| crystal | symmetry | system | measured | functional | theoretical bandgap [eV] |
|---|---|---|---|---|---|
| Bi2SSe2 | Pnma | (010) slab, 8.1 Å slab | - | vdW-DF2 | 1.57 |
| Zn2In2GaGe | P1 | - | - | SOGGA11 | 0.00 |
| SbSeCl | R-3m | sheet, 1 layer | - | HSE06+D3 | 1.93 |
| Pt2NiCuAl6 | P3m1 | - | - | HISS | 0.00 |
| Ca2NF | Fd-3m | (001) slab, 7.4 Å slab | - | PBEsol+D3(BJ) | 1.77 |
| Sc4Ni2GaGe4 | C2/m | - | - | HSE12s | 0.00 |
| InGeS3 | P-31m | - | - | HSE06+D3 | 2.12 |
| TiAu2Zn2 | Cmcm | - | - | HSE06 | 0.00 |
| RbVCl6 | C2/m | - | - | HSE06 | 1.92 |
| Ca2AlSi | - | (010)-oriented film, film thickness ~11 Å, plane indexed on the ordered lattice | - | HISS | 0.00 |
| HfZr3O | Pm-3m | - | - | HSE12 | 0.00 |
| celestine (SrSO4) | Pnma | (001) slab, 6.9 Å slab | - | HSEsol | 6.87 |
| Ca4Au2Ge | R-3m | - | - | r2SCAN | 0.00 |
| BaS3 | Aea2 | (100) slab, 13.7 Å slab | BaS3 (P-421m): band gap 2.51 eV (nanostructure, diffuse reflectance) | PBEsol | 1.05 |
| MgRhSb | F-43m | (110) slab, 10.9 Å slab | - | r²SCAN+SOC | 0.00 |
| La6CuSe5 | C2/m | (010) surface, 6.4 Å film | - | r2SCAN | 0.00 |
| Au2Al | Fm-3m | (110) slab, 4.2 Å slab | bulk Au2Al (phase not stated): band gap 0 eV (metallic, no gap) | PBEsol | 0.00 |
| Ti4NiGe3 | I4/mcm | - | - | HISS | 0.00 |
| TaPt | Pmma | - | TaPt (phase not stated): band gap 0 eV (a metal, no gap) | MVS | 0.00 |
| BaSr2Ca3 | P4/mmm | (110) slab, 6.5 Å slab | - | HSE06 | 0.00 |
| HfPd2Sn | - | (110)-oriented film, ≈9 Å thick, Hf → Mg substitution at the outermost Hf sites | - | HSE06 | 0.00 |
| Ca2SnTe3 | Immm | - | - | r²SCAN+rVV10+SOC | 1.27 |
| Cu4Cd3SnBi4 | P-43m | - | - | HSE06 | 0.00 |
| Ca3Mg2Al | - | (110)-oriented film, ≈11 Å thick, Ca → La substitution at the outermost Ca sites | - | PBEsol | 0.00 |